{"compound": "zircon-type GdVO₄", "system": "biaxially strained by -2% in the (110) plane", "method": "LAK", "total magnetic moment per atom [μ_B/atom]": 1.17}
{"compound": "Ge₅Si₉", "space_group": "R3m", "system": "uniaxial strain ε = +1.5% along [0001]", "method": "HSE06", "calculated direct band gap [eV]": 1.579}
{"compound": "WSSe", "system": "two-dimensional structure, biaxial in-plane strain ε = -2%", "method": "HSE03", "remark": "doubtful", "ionisation energy [eV]": 5.32}
{"compound": "ZnSnN₂", "space_group": "R3̄m", "method": "PBEsol", "enthalpy of formation [eV atom⁻¹]": 0.16}
{"compound": "CuGaO₂", "space_group": "Cmc2₁", "system": "at 2.5 GPa", "method": "LDA", "remark": "doubtful", "near-Fermi-level density of states (DOS, window half-width ≈ 0.2 eV) [states/eV per atom]": 0.145}
{"compound": "GeTe3S", "space_group": "Cm", "method": "r2SCAN", "near-Fermi-level density of states (DOS, window half-width ≈ 0.2 eV) [states/eV per atom]": 0.266}
{"compound": "CoPt₃Si₈", "space_group": "R3̄m", "method": "PBE", "enthalpy of formation [eV atom⁻¹]": -0.45}
{"compound": "Ga2PAs", "space_group": "Pmn21", "system": "on the lattice of In2PAs", "method": "PBEsol", "Hill shear modulus [GPa]": 32.23, "modulus of elasticity (Hill average) [GPa]": 63.76, "Poisson's ratio (Hill)": -0.011, "longitudinal sound speed in the polycrystalline material [km/s]": 4.094, "aggregate shear-wave velocity VS [km/s]": 2.910, "Debye characteristic temperature from elastic data [K]": 313.8}
{"compound": "PbZn₄Se₃Te₂", "space_group": "R3m", "method": "SevenNet-l3i5 (machine-learned potential)", "enthalpy of formation [eV atom⁻¹]": -0.54}
{"compound": "SrCaHf2O6", "space_group": "Imm2", "method": "LDA", "remark": "doubtful", "orientationally averaged effective hole mass (harmonic average) [mₑ]": 0.775}
{"compound": "zinc-blende SiGe", "space_group": "F-43m", "system": "-2.25% biaxial strain in the (001) plane", "expt.": "Si0.5Ge0.5 (diamond-type random alloy, Fd-3m): highest zone-centre phonon = 490 cm⁻¹ (film, 300 K, Raman scattering)", "method": "PBEsol", "remark": "without LO-TO splitting", "highest optical phonon frequency at Γ [cm^-1]": 424}
{"compound": "Cs₄As₃Cl₃", "space_group": "Cm", "system": "(001) plane strained biaxially by +2%, remaining dimensions unchanged", "method": "PBEsol", "E_strained − E_unstrained [meV atom⁻¹]": 1.211, "half-trace of the in-plane stress tensor (compression negative) [GPa]": 0.283}